DFT results

crystal	space group	case	method	remark	result	expt.
Mg3 S1 Se1 Te1	P3m1, No. 156	-	PBEsol	-	volume 27.1 Å³/atom	-
WMoSTe3	P3m1	+1.2% shear strain between [11-20] and [0001]	LDA	-	theoretical E_g 0.30 eV	-
ordered Mg0.25Zn0.75O	P3m1, No. 156	+1% biaxial strain in the (11-20) plane, other dimensions held	rigid-ion Morse (force field)	-	E(ε) − E(0) 2.112 meV per atom; half-trace of the in-plane stress tensor (compression negative) 2.838 GPa	-
Cu2 Mn1 Sn1 Te4	I-42m, No. 121	-	r2SCAN	-	volume 29.3 Å³/atom	-
B6N5P	R3	-	PBEsol	-	formation energy from the elements -0.87 eV/atom	-
Ti2NiCu	P21/m	+1.5% uniaxial strain along [001]	EAM (force field)	-	E(ε) − E(0) 0.702 meV per atom; uniaxial stress (+ tensile, − compressive) 1.045 GPa	-
As1 B8 N7	Fmm2, No. 42	-	PBE0@PBE	-	theoretical minimum direct band gap 3.650 eV	-
Li1 Mg7	P-6m2, No. 187	-0.5% biaxial strain in the (0001) plane	PBEsol	-	relative change in the (0001) interplanar spacing 0.229 %	-
Hf1 O4 Pb1	P-4m2, No. 115	on the lattice of HfZrO4	HSE06	-	theoretical minimum direct band gap 2.206 eV	-
Br1 Cs1 Ge1 I2	P4/mmm, No. 123	-	PET-MAD-S 1.6 (machine-learned potential)	-	formation energy from the elements -1.16 eV/atom	-
W2Mo5N7	P-6m2	-2.25% biaxial strain in the (0001) plane	SevenNet-0 (machine-learned potential)	-	E(ε) − E(0) 21.60 meV per atom; half-trace of the in-plane stress tensor (compression negative) -16.12 GPa	-
ordered ZnSe0.5Te0.5	P3m1, No. 156	+2% biaxial strain in the (10-10) plane	PBE	-	volume 27.2 Å³/atom	-
Hg1 S3 Zn2	P3m1, No. 156	-0.5% biaxial strain in the (0001) plane	PET-MAD-S 1.6 (machine-learned potential)	-	E(ε) − E(0) 0.377 meV per atom; half-trace of the in-plane stress tensor (compression negative) -0.575 GPa	-
Ge1 Hf1 O8 Si2	P3m1, No. 156	-	revTPSS	doubtful: it includes the strain energy of another functional's geometry	formation energy from the elements -2.59 eV/atom	-
Ta2Nb3C2N3	Amm2	+3.6% biaxial strain in the (001) plane, other dimensions held	r2SCAN	-	electronic DOS in a window of about ±0.2 eV centered on the Fermi energy 0.528 states/eV per atom; E(ε) − E(0) 66.33 meV per atom; half-trace of the in-plane stress tensor (compression negative) 24.72 GPa	-
Cr8 Ge3 Mn4 Si1	R-3m, No. 166	-	PBE	-	net magnetization 0.24 μB/atom	-
In7GaZrSe7	P3m1	-	r2SCAN+rVV10	-	volume 28.5 Å³/atom	-
Mn2 Pt2 Sb1 Sn1	R3m, No. 160	-	PBE	-	formation energy from the elements -0.36 eV/atom	-
C4 Mg3 Ru1	Immm, No. 71	-	r2SCAN	-	electronic DOS in a window of about ±0.2 eV centered on the Fermi energy 0.355 states/eV per atom	-
As1 Nb3 P2	Cm, No. 8	-	PBEsol	-	a-axis length 11.87 Å; b-axis lattice constant 3.356 Å; c 10.09 Å; ρ 7.160 g cm⁻³; ⟨d_NN⟩ 2.528 Å; β (conventional cell) 106.4 deg	-
Ag1 Au2 In3 Sn6	Cm, No. 8	-	PBEsol	-	theoretical E_g 0.00 eV	-
MgTe	P63mc	-	HSE06@PBE	-	theoretical minimum direct band gap 3.109 eV	MgTe (F-43m): band gap 3.6 eV
Li6 S8 Si1 W1	P-42m, No. 111	-	PET-OMAD-S (machine-learned potential)	-	volume 26.4 Å³/atom	-
Co9 Mn5	P3m1, No. 156	-	PBE	doubtful	electronic DOS in a window of about ±0.4 eV centered on the Fermi energy 1.350 states/eV per atom; spin polarization near E_F -3.84 %; largest atomic spin magnetic moment 1.623 μ_B	-
FeMnNi	Fmm2	+1% uniaxial strain along [100]	PBE	-	volume 11.1 Å³/atom	-
3R-tungsten disulfide	-	-	GFN1-xTB (tight binding)	-	volume 16.9 Å³/atom	volume 17.74 Å³/atom (diffraction)
CsCl-type tin(II) telluride	-	-	MS2	-	electronic DOS in a window of about ±0.2 eV centered on the Fermi energy 0.662 states/eV per atom; average Fermi velocity 7.793 10⁵ m/s	-
Br1 Fe1 Ni1 P1	-	2D form, -0.8% uniaxial strain in its plane, at right angles to a shortest lattice vector	PET-OMat-S (machine-learned potential)	-	frequency of the lowest Γ-point optical mode (negative values denote imaginary frequencies) 76.64 1/cm	-
Hf2CoPtSi4	Pm	+3% biaxial strain in the (001) plane	MACE-MPA-0 (machine-learned potential)	doubtful: it relaxed to a cell whose proportions differ from the given one's by over 8%	E(ε) − E(0) 13.82 meV per atom; half-trace of the in-plane stress tensor (compression negative) 4.396 GPa	-
ordered K1.5Li1.5Bi	P-6m2, No. 187	-	PET-OMat-S (machine-learned potential)	-	formation energy from the elements -0.27 eV/atom	-
HfSnO4	I41/amd	-	PBE	without LO-TO splitting	highest Γ-point phonon frequency 814 1/cm	-
silver(II) fluoride (AgF2)	P2_1/c, No. 14	-	PBE+D3(BJ)	-	a-axis length 3.745 Å; b-axis lattice constant 5.177 Å; c 5.874 Å; ρ 5.261 g cm⁻³; ⟨d_NN⟩ 2.092 Å; β (conventional cell) 126.1 deg	AgF2 (orthorhombic, Pbca): density 5.942 g/cm³